With LDA, we obtain for iron phosphorus trisulfide (space group C2/m, #12) a μ_spin(Fe) of 0.00 μB. Experiment gives it an ordered moment of 4.52 μB (monoclinic layered, single crystal, for Fe, 2 K, single-crystal neutron diffraction). Calculations on iron pyroborate (space group P-1, #2) with LAK yield a μ_spin(Fe) of 3.42 μB.